DFT results

formula; space group; case; measured; method; remark; result
ordered Sn₀.₇₅Ge₀.₂₅O₂; Immm, No. 71; -; -; HSE; -; "calculated largest spacing between adjacent energy levels near the Fermi level 2.765 eV; calculated occupied-unoccupied gap 2.765 eV"
PbMnCl2I2; P2/m; sheet, 1 layer; -; PBE+D3(BJ); -; "mean nearest-neighbour distance 2.752 Å; thickness between the outermost atoms 3.912 Å; lattice parameter along the a axis 4.022 Å; lattice parameter b 7.325 Å"
SnGeSc2Sb2S8; C222; -; -; GGA-PBEsol; -; mean separation ⟨d⟩ between germanium and its 6 closest neighbors 2.670 Å
cupric oxide; P4₂/mmc, No. 131; (101) slab, 5.0-Å-thick slab; -; LDA+U; -; mean density of states in a window of roughly ±0.2 eV centred on EF 0.547 states/eV per atom
La-Au compound LaAu; Cmcm, No. 63; substitutional Y impurity at the La site, 1 of 12 replaced; -; r²SCAN; -; "lattice parameter along the a axis 3.972 Å; lattice parameter b 11.47 Å; lattice parameter c 4.795 Å; average nearest-neighbor distance at the 7-coordinate dopant site 3.124 Å; relative change in volume per atom -1.205 %"
pyrite-type palladium diselenide; -; (110) slab, 9.0-Å-thick slab; -; GGA-PBEsol; -; "mean nearest-neighbour distance 2.429 Å; height difference between the highest and lowest nuclei in the film 8.512 Å; min. internuclear distance 2.354 Å"
4H-ZnS; P63mc; neutral S vacancy (site 1 of 2), 32-atom cell; undoped ZnS (4H, P63mc): band gap = 3.85 eV; PBE0; -; "calculated largest spacing between adjacent energy levels near the Fermi level 3.251 eV; calculated occupied-unoccupied gap 3.251 eV"
ordered Mg₀.₇₅Zn₀.₂₅O; P4/mmm, No. 123; (110) slab, 10.7-Å-thick slab; -; PBE+D3(BJ); -; conduction band minimum below the vacuum level 2.23 eV
Au3In; Pmmn; -; -; vdW-DF-cx; -; mean density of states in a window of roughly ±0.2 eV centred on EF 0.312 states/eV per atom
eta2-CuAl; -; neutral Al antisite on the Cu site (site 1 of 3), Al-rich limit, 30-atom supercell; -; SevenNet-0 (machine-learned potential); -; E_form 0.26 eV
VWSi₄ (vanadium tungsten silicide); Cmmm, No. 65; (010) slab, 3.9-Å-thick slab; -; LDA (VWN); -; mean density of states in a window of roughly ±0.2 eV centred on EF 1.207 states/eV per atom
ordered GaSe₀.₇₅S₀.₂₅; P3m1, No. 156; neutral Ga vacancy (site 1 of 4), 32-atom supercell, referenced to the pure elements; -; SevenNet-0+D3(BJ) (machine-learned potential); -; E_form 1.90 eV
tetragonal rutile tin dioxide; -; -; band gap = 3.6 eV (300 K, optical); GGA-PBE; -; calculated band gap 0.79 eV
Pd₄Se (palladium selenide); P4̄2₁c, No. 114; (001) slab, 11.3-Å-thick slab; -; GGA-PBE; -; mean density of states in a window of roughly ±0.2 eV centred on EF 0.652 states/eV per atom
ordered Ge₀.₅Si₀.₅O₂; Cmmm, No. 65; neutral Ge antisite on the Si site, 48-atom supercell, referenced to the pure elements; -; GGA-PBEsol; -; E_form 3.13 eV
Ag-Au compound Ag₉Au₅; P3m1, No. 156; substitutional Hg impurity at the Au site (site 4 of 5), doped with 20% mercury; -; GGA-PBEsol; doubtful; mean density of states in a window of roughly ±0.4 eV centred on EF 0.286 states/eV per atom
PbSiCSn; Cm, No. 8; -; -; SevenNet-0 (machine-learned potential); -; E_f 0.51 eV per atom
MnCoO₂ (manganese cobalt oxide); P3̄m1, No. 164; -; -; r²SCAN; -; net magnetization 1.49 μB/atom
ordered WS₀.₇₅Te₁.₂₅; Cm, No. 8; substitutional Sb impurity at the Te site (site 2 of 5), doped with 20% antimony; -; SCAN; -; "calculated largest spacing between adjacent energy levels near the Fermi level 0.469 eV; calculated occupied-unoccupied gap 0.000 eV"
Li-Pt-Ga compound LiPtGa₂; Fm3̄m, No. 225; substitutional Zn impurity at the Ga site, 1 of 16 replaced; -; GGA-PBEsol; -; "lattice parameter along the a axis 6.098 Å; average nearest-neighbor distance at the 8-coordinate dopant site 2.639 Å; relative change in volume per atom -0.004 %"
HfO2; P42/nmc; (100) surface, 14.2 Å film; -; MACE-MPA-0 (machine-learned potential); -; surface formation energy 1.00 J/m2
Hf4Se5Te3; Cm; P substituting for Se (site 3 of 5), 20% P; -; optB86b-vdW; -; mean density of states in a window of roughly ±0.4 eV centred on EF 0.297 states/eV per atom
W; Im-3m; -; a = 3.163 Å (bcc, 298 K, recovered after high-pressure laser heating, powder XRD), density = 19.3 g/cm³ (bcc, wire); GGA-PBEsol; -; "lattice parameter along the a axis 3.156 Å; density ρ 19.42 g/cm^3; mean nearest-neighbour distance 2.733 Å; mean separation ⟨d⟩ between tungsten and its 8 closest neighbors 2.733 Å"
alpha-cristobalite-like carbon dioxide; -; (001) slab, 12.7-Å-thick slab; -; B3LYP; -; conduction band minimum below the vacuum level 2.76 eV
rock-salt barium oxide; Fm3̄m, No. 225; -; a = 5.52 Å (powder, X-ray diffraction), density = 5.992 g/cm³ (rock salt, 298 K, X-ray density); GGA-PBE; -; "lattice parameter along the a axis 5.615 Å; density ρ 5.754 g/cm^3; mean nearest-neighbour distance 2.807 Å; min. internuclear distance 2.807 Å"
AgNO2; Imm2; Si substituting for N, 1 in 8; -; r2SCAN+D3(BJ); -; ΔE_sub -2.93 eV
Li-Zr-Nb-Cu compound LiZrNbCu; Pmm2, No. 25; (010) slab, 19.5-Å-thick slab; -; r²SCAN; -; work function 3.94 eV
Li₆VBr₈ (lithium vanadium bromide); Fm3̄m, No. 225; -; -; rSCAN; -; net magnetization 0.20 μB/atom
Bi2O3; R-3c; (0001) surface, 6.9 Å film; bulk Bi2O3 (β, tetragonal, P-421c): band gap = 2.58 eV; r²SCAN; -; calculated Eg (direct) 2.453 eV
InGaS2; P-3m1; sheet, 3 layers; -; HSE06@PBE; -; calculated band gap 2.12 eV
rock-salt lead selenide; -; (001) slab, 15.3-Å-thick slab; -; HSE06@PBE; -; IP 4.63 eV
ordered InP₀.₅As₀.₅; R3m, No. 160; (112̄0) slab, 6.4-Å-thick slab; -; GGA-PBE; -; "mean nearest-neighbour distance 2.591 Å; height difference between the highest and lowest nuclei in the film 4.893 Å; min. internuclear distance 2.544 Å"